Computed values

When TaSSe (R3m) is calculated with r²SCAN+D3(BJ), the formation energy is -1.09 eV per atom. We ran r²SCAN on ZnO (zinc(II) oxide) (R3m) and found that its volume is 11.8 Å³ per atom. Measurements on ZnO (P63mc) find a volume of 11.80 Å³/atom (diffraction). We ran rSCAN on Cs₂TlSb(010) surface (P2₁/m) (film thickness 4.7 Å) and found that its electron affinity is 1.67 eV. When Mn substituting for Mo in V2MoCr (Fm-3m) (1 in 8) is calculated with r²SCAN, the density of states within about 0.4 eV of the Fermi level is 0.927 states/eV per atom. When D022 HfGa₃ is calculated with r²SCAN, the density of states within about 0.4 eV of the Fermi level is 0.253 states/eV per atom. We ran r²SCAN+SOC on NbIr₄Al₅(101) surface (P4/mmm) (film thickness 8.7 Å) and found that its density of states within about 0.2 eV of the Fermi level is 0.392 states/eV per atom. We ran r²SCAN+SOC on Sc₃FeRu₂Si₃ (Amm2) and found that its density of states within about 0.4 eV of the Fermi level is 0.368 states/eV per atom, its largest spin moment on one atom is 1.135 μB and its largest orbital moment on one atom, in size is 0.018 μB. We ran r²SCAN on Cd substituting for Y (site 1 of 3) in monoclinic Y2O3 (C2/m) (1 in 18) and found that its net spin moment of the cell is 1 μB and its largest spin moment on one atom is 0.228 μB. We ran r²SCAN+D3(BJ) on the (100) surface of BaIrSnGe (P4/nmm) (8.4 Å film) and found that its work function is 2.86 eV. When N substituting for O (site 6 of 8) in MgCd2ZnO4 (Cm) (6.25% N) is calculated with MS-B86bl, the net spin moment of the cell is 1 μB and the largest spin moment on one atom is 0.509 μB. We ran HSE06+D3 on Li₂H₈AsPC₂O₆ (P2₁) and found that its volume is 10.0 Å³ per atom. When a (100) surface slab of YPd₂Si₂ (~8 Å thick) is calculated with GGA-PBEsol, the work function is 4.35 eV. When KClF₂(112̄0) surface (R3̄m) (film thickness 8.6 Å) is calculated with r²SCAN+D3(BJ)-ATM, the theoretical band gap is 3.70 eV. We ran GGA-PBEsol on Pd₅Sn(101̄0) surface (R32) (film thickness 8.3 Å) (remark: doubtful) and found that its density of states within about 0.2 eV of the Fermi level is 1.052 states/eV per atom. We ran GGA-PBEsol on the (100) surface of SrMgAu5 (I-4m2) (14.3 Å film) and found that its surface energy is 1.04 J/m². We ran r²SCAN on ScPd₇Ge₂(100) surface (I4/mmm) (film thickness 8.0 Å) and found that its mean distance to the nearest neighbour is 2.526 Å, its distance between the film's outermost nuclei is 6.233 Å and its shortest distance between two atoms is 2.447 Å. When Mg₂Sn₂PAs₃ (C2) is calculated with DSH, the theoretical widest gap near the Fermi level is 1.604 eV and the theoretical gap between filled and empty levels is 1.604 eV. When a neutral vacant Si site (Vac_Si) in Zr₆CoSi₂ (P31m) (27-atom supercell) is calculated with vdW-DF-cx, the density of states within about 0.4 eV of the Fermi level is 1.106 states/eV per atom. We ran HSE on substitutional Si on the P site (Si_P) (site 2 of 4) in InAl₇P₄As₄ (Pm) (1 out of 16) (remark: doubtful: it includes the strain energy of another functional's geometry) and found that its substitution energy is 3.02 eV. When VSn₃S₃Se₅ (Pm) is calculated with optPBE-vdW (remark: doubtful: it includes the strain energy of another functional's geometry), the formation energy is -0.46 eV per atom. We ran GGA-PBEsol on neutral O in an interstitial position (Oᵢ) in TiRhCu (I4mm) (27-atom supercell) and found that its density of states within about 0.4 eV of the Fermi level is 0.598 states/eV per atom. When Sr2Pd2Ag (P4/mbm) is calculated with HSE (remark: doubtful), the density of states within about 0.2 eV of the Fermi level is 0.417 states/eV per atom. We ran HSE on MnIr₂Al₄(0001) surface (R3̄m) (film thickness 20.1 Å) and found that its net magnetic moment is 0.50 μB per atom. We ran PBEsol+D3(BJ) on Al₂GaS₃ (C2/m) and found that its hole mass (harmonic mean over directions) is 1.997 m_e. When a neutral vacant C site (Vac_C) in CsCuC₂ (P4₂/mmc) (vs. pure elements, 32 atoms/cell) is calculated with SevenNet-l3i5 (machine-learned potential), the formation energy is 2.61 eV. When a neutral vacant Ir site (Vac_Ir) in TiIrGe (Pnma) (24-atom supercell) is calculated with HISS, the density of states within about 0.4 eV of the Fermi level is 0.395 states/eV per atom. When Cu₂HgSiSe₂Te₂(110) surface (Fmm2) (film thickness 8.9 Å) is calculated with HISS (remark: doubtful: this k-mesh is coarse for a metal), the work function is 5.65 eV. We ran HSEsol on Y5PdIn4 (P4/mmm) and found that its theoretical band gap is 0.00 eV. We ran HSE on substitutional Al on the Sn site (Al_Sn) in Pd₆SnBi₂ (Cm) (1 out of 4) and found that its density of states within about 0.4 eV of the Fermi level is 0.276 states/eV per atom. When BaLaAu₄(112̄0) surface (P6/mmm) (film thickness 7.1 Å) is calculated with HISS (remark: doubtful: it includes the strain energy of another functional's geometry), the surface energy is 0.84 J/m². We ran HSEsol on Ti₂TaCo₃ (P4/mmm) and found that its density of states within about 0.4 eV of the Fermi level is 0.639 states/eV per atom. We ran HSE on Cd₄ZnTe₅ (Cm) and found that its shortest distance between two atoms is 2.670 Å.